Calculated properties

Calculations on a neutral F interstitial in Mg2CuAs2O8 in P-1 (26-atom cell) with mTASK yield a theoretical largest eigenvalue gap in the neighborhood of the Fermi level of 3.022 eV and a theoretical HOMO-LUMO gap of 0.941 eV.
With DSH, we obtain for Al3Ga2P5 in I-4m2 a theoretical largest eigenvalue gap in the neighborhood of the Fermi level of 2.605 eV and a theoretical HOMO-LUMO gap of 2.605 eV.
With DD-r²SCANH, we obtain for an Au substitutional on Mg in Al2MgGeO6 in C2/c (substitution level 1/4) (remark: doubtful) a theoretical largest eigenvalue gap in the neighborhood of the Fermi level of 4.099 eV.
With DFT (LDA), we obtain for a Cl substitutional on Te (site 5 of 5) in Zn7Se2Te5 in Cm (substitution level 1/15) a theoretical largest eigenvalue gap in the neighborhood of the Fermi level of 0.361 eV and a theoretical HOMO-LUMO gap of 0.000 eV.
Calculations on Al5In2P4As3 in R3m with MS1 yield a theoretical largest eigenvalue gap in the neighborhood of the Fermi level of 1.080 eV and a theoretical HOMO-LUMO gap of 1.080 eV.
Calculations on Y2O2Te in I4/mmm with rev-vdW-DF2 yield a theoretical largest eigenvalue gap in the neighborhood of the Fermi level of 1.054 eV and a theoretical HOMO-LUMO gap of 1.054 eV.
Calculations on a Na substitutional on Ca in Sn2CaO4 in Imma (x_Na = 12.5%) with DFT-HSE06 (remark: doubtful: a missing or small moment may come from starting with too little spin, or none) yield a theoretical largest eigenvalue gap in the neighborhood of the Fermi level of 2.293 eV and a theoretical HOMO-LUMO gap of 0.000 eV.
Calculations on Hg4S3Se in P3m1 with HISS yield a theoretical largest eigenvalue gap in the neighborhood of the Fermi level of 0.493 eV and a theoretical HOMO-LUMO gap of 0.493 eV.
Calculations on SnBaK2I6 in R3 with DFT-HSE06 yield a theoretical largest eigenvalue gap in the neighborhood of the Fermi level of 3.635 eV and a theoretical HOMO-LUMO gap of 3.635 eV.
Calculations on ZnCd7Se5Te3 in P3m1 with DFT-HSE06 yield a theoretical largest eigenvalue gap in the neighborhood of the Fermi level of 0.918 eV and a theoretical HOMO-LUMO gap of 0.918 eV.
Calculations on a neutral Se vacancy (next to 3 Ga) in a sheet of Ga3InSe3S (supercell size: 48 atoms) with DFT-r2SCAN yield a theoretical largest eigenvalue gap in the neighborhood of the Fermi level of 1.284 eV and a theoretical HOMO-LUMO gap of 1.284 eV.
With PBEsol0, we obtain for a B substitutional on Si in Ba2SiSe4 in Ama2 (substitution level 1/4) a theoretical largest eigenvalue gap in the neighborhood of the Fermi level of 2.495 eV, a net spin magnetic moment per cell of 1 μ_B and a maximum local spin moment of 0.205 μ_B.
With DFT-HSE06, we obtain for a Sb substitutional on Si in HgCu2SiS3Te in Cm (substitution level 1/4) (remark: doubtful: a missing or small moment may come from starting with too little spin, or none) a theoretical largest eigenvalue gap in the neighborhood of the Fermi level of 0.651 eV and a theoretical HOMO-LUMO gap of 0.000 eV.
With DFT-PBEsol, we obtain for a neutral P vacancy (site 4 of 8) in In6GaAlP8 in R3m (48-atom cell) a theoretical largest eigenvalue gap in the neighborhood of the Fermi level of 0.256 eV and a theoretical HOMO-LUMO gap of 0.000 eV.
With HISS, we obtain for a Mo substitutional on Nb in GaNbO4 (gallium orthoniobate) in P2/c (substitution level 1/8) (remark: doubtful) a theoretical largest eigenvalue gap in the neighborhood of the Fermi level of 2.933 eV.
With DFT-HSE06, we obtain for a neutral O vacancy (next to 3 In and 1 Mg) in MgCdIn4O8 in R3m (28-atom cell) a theoretical largest eigenvalue gap in the neighborhood of the Fermi level of 0.763 eV and a theoretical HOMO-LUMO gap of 0.763 eV.
With DFT-HSE06, we obtain for alpha-PbO2-type SnO2 in Pbcn a theoretical largest eigenvalue gap in the neighborhood of the Fermi level of 3.223 eV and a theoretical HOMO-LUMO gap of 3.223 eV. Measurements on SnO2 (Pbcn) find a band gap of 3.74 eV (film, optical transmission).
Calculations on a Na substitutional on K in KHClI in Pm (substitution level 1/8) with r²SCAN+D3(BJ)-ATM yield a theoretical largest eigenvalue gap in the neighborhood of the Fermi level of 4.517 eV and a theoretical HOMO-LUMO gap of 4.517 eV.
Calculations on a Sb substitutional on As (next to 4 In) in GaIn3PAs3 in P1 (substitution level 1/12) with r²SCAN+rVV10 yield a theoretical largest eigenvalue gap in the neighborhood of the Fermi level of 0.224 eV and a theoretical HOMO-LUMO gap of 0.224 eV.
Calculations on trirutile-type nickel tantalate with DFT-PBEsol (remark: doubtful: two programs disagree under PBEsol) yield a theoretical largest eigenvalue gap in the neighborhood of the Fermi level of 0.777 eV and a theoretical HOMO-LUMO gap of 0.777 eV.
With DFT-HSE06, we obtain for a S substitutional on O in ilmenite-type calcium metastannate (substitution level 1/24) a theoretical largest eigenvalue gap in the neighborhood of the Fermi level of 4.104 eV and a theoretical HOMO-LUMO gap of 4.104 eV. In experiments on undoped CaSnO3 (R-3), the band gap is 4.4 eV (powder, optical absorption).
With DFT-HSE06, we obtain for AlB5N6 in C2 a theoretical largest eigenvalue gap in the neighborhood of the Fermi level of 5.032 eV and a theoretical HOMO-LUMO gap of 5.032 eV.
Calculations on Sr2InSbO6 in C2/m with DFT-PBEsol yield a theoretical largest eigenvalue gap in the neighborhood of the Fermi level of 1.905 eV and a theoretical HOMO-LUMO gap of 1.905 eV. In the lab, Sr2InSbO6 (P21/c) shows a band gap of 4.2 eV (powder, diffuse reflectance).
Calculations on Hf2SnS3Se3 in P3m1 with HSE06+D3(BJ) yield a theoretical largest eigenvalue gap in the neighborhood of the Fermi level of 0.925 eV and a theoretical HOMO-LUMO gap of 0.925 eV.
With r²SCAN+rVV10, we obtain for Ga4As3Sb in P1 a theoretical largest eigenvalue gap in the neighborhood of the Fermi level of 0.203 eV and a theoretical HOMO-LUMO gap of 0.203 eV. Experimentally, GaAs0.75Sb0.25 (alloy, F-43m) has a band gap of 1.08 eV (film, 300 K, photoemission).
With DFT-HSE06, we obtain for neutral F in an interstitial position in BiSc2LaO6 in Pmm2 (supercell size: 30 atoms) a theoretical largest eigenvalue gap in the neighborhood of the Fermi level of 3.001 eV, a theoretical HOMO-LUMO gap of 1.002 eV, a net spin magnetic moment per cell of 1 μ_B and a maximum local spin moment of 0.178 μ_B.
With DFT-HSE06, we obtain for a Se substitutional on Sn in α-stannous sulfide (substitution level 1/16) a theoretical largest eigenvalue gap in the neighborhood of the Fermi level of 1.455 eV and a theoretical HOMO-LUMO gap of 1.455 eV. As measured, undoped SnS (orthorhombic, Pnma) has a band gap of 1.11 eV (single crystal, 77 K, indirect, optical absorption).
Calculations on BaH4O3 in Pmc2_1 with DFT-HSE06 yield a theoretical largest eigenvalue gap in the neighborhood of the Fermi level of 6.070 eV and a theoretical HOMO-LUMO gap of 6.070 eV.
With LC-ωPBE, we obtain for a P substitutional on S (next to 1 Ga, 1 Mg and 2 Sc) in GaScMgS4 in Imma (substitution level 1/16) a theoretical largest eigenvalue gap in the neighborhood of the Fermi level of 5.649 eV, a theoretical HOMO-LUMO gap of 5.649 eV, a net spin magnetic moment per cell of 1 μ_B and a maximum local spin moment of 0.456 μ_B.
With DFT-r2SCAN, we obtain for the neutral K self-interstitial in K2ZrF6 (dipotassium hexafluorozirconate) in C2/c (supercell size: 54 atoms) a theoretical largest eigenvalue gap in the neighborhood of the Fermi level of 6.093 eV and a theoretical HOMO-LUMO gap of 0.187 eV.
With revPBE0, we obtain for M-type lutetium orthotantalate a theoretical largest eigenvalue gap in the neighborhood of the Fermi level of 6.569 eV and a theoretical HOMO-LUMO gap of 6.569 eV.
With DFT-HSE06, we obtain for AlCd2LiSe4 in I-4 a theoretical largest eigenvalue gap in the neighborhood of the Fermi level of 2.711 eV and a theoretical HOMO-LUMO gap of 2.711 eV.